Calculated properties

Cr$_{6}$GaGe (space group No. 200) / MACE-MPA-0 (machine-learned potential) (remark: without LO-TO splitting) / highest zone-center phonon frequency 285 cm⁻¹
RuTeCl (space group P1) / rev-vdW-DF2 / formation energy -0.2 eV per atom
TiTa$_{3}$ (space group No. 225) / EAM (force field) / volume 18 Å³ per atom
8H-ZnS (space group No. 186), relaxed from P63mc / PBEsol+D3(BJ) / volume 19 Å³ per atom [experimental value: volume = 19.71 Å³/atom (8-layer polytype, diffraction)]